First-principles data

crystal  symmetry  case  measured  theory  remark  result
FeB-type hafnium monosilicide  -  -  -  MS-PBEl  -  average DOS within approximately ±0.4 eV of the Fermi level 0.261 states/eV per atom
ordered MgHfPt2Sb0.5As1.5  C2  biaxial ε∥ = -0.8%, (001) plane  -  r²SCAN  -  ΔE vs. the undeformed cell 1.572 meV/atom; ⟨σ∥⟩ (tension positive) -1.621 GPa
Sr-Ni-Al compound SrNiAl2  Cmcm  -  -  PBEsol+SOC  -  average DOS within approximately ±0.2 eV of the Fermi level 0.508 states/eV per atom
MoO3-II  P21/m  +4.5% shear strain between [100] and [010]  -  r²SCAN  doubtful  electron effective mass m* 1.08 m0
KPrO2 (potassium praseodymium oxide)  R-3m  -  volume 17.83 Å³/atom (diffraction)  MS-PBEl  -  mean atomic volume 18.1 Å3/atom
LiYbMn2P2 (lithium ytterbium manganese phosphide)  P-3m1  -  -  PBEsol  not the ground state; doubtful  C33 202.3 GPa; C44 90.89 GPa; νH 0.229; longitudinal wave speed cL in a polycrystal 5.701 km/s; S-wave velocity of the polycrystalline material 3.378 km/s; Debye temperature ΘD from the average sound velocity 469.6 K
V-Cr-Re compound V8CrRe  C2/m  -  -  MACE-MPA-0 (machine-learned potential)  -  ΔHf -0.12 eV/atom
AgPt4Zn3  I4/mmm  -  -  PBEsol  -  lowest zone-centre optic mode frequency (negative when imaginary) 75.15 1/cm; R at 589 nm 54.82 %; n at 589 nm 2.621; extinction coefficient k at 589 nm 3.177; n at 193 nm 1.752; extinction coefficient k at 193 nm 1.718
Ti8Ru3Cu5  P4mm  -  -  SevenNet-0 (machine-learned potential)  -  mean atomic volume 15.0 Å3/atom
Cu-Sn-Bi compound CuSnBi  R-3m  -  -  PBEsol  -  mean atomic volume 23.7 Å3/atom
full-Heusler MnFe2Si  -  ε_biax = +3% in the (001) plane, all other strains zero  unstrained MnFe2Si (Fm-3m): saturation moment per atom 0.65 μB (magnetization)  LDA+SOC  -  total magnetic moment per atom 0.75 μB per atom
Pt-Cu-Zn compound Pt3CuZn4  Cmcm  -  -  r²SCAN  -  average DOS within approximately ±0.4 eV of the Fermi level 0.246 states/eV per atom
Ce-Ag-Au-Ga compound CeAgAuGa2  P4/nmm  -  -  PBEsol  -  mean atomic volume 19.8 Å3/atom
CO2-III  Cmce  -1.2% uniaxial strain along [100]  unstrained CO2 (solid, Pa-3): density 1.627 g/cm³ (143 K)  HSE06+D3  -  unit-cell parameter a 5.515 Å; b 4.979 Å; lattice parameter c 6.586 Å; ρ_calc 1.617 g/cc; mean nearest-neighbor separation 1.162 Å; minimum first-shell distance around C 1.162 Å
Cs6OSe2  P-3m1  constrained to the Rb6OSe2 lattice  -  HSE06  -  calculated bandgap 3.32 eV
Hf-Rh-Ag-Sn compound HfRhAgSn  F-43m  -  -  HSE06  -  calculated bandgap 0.00 eV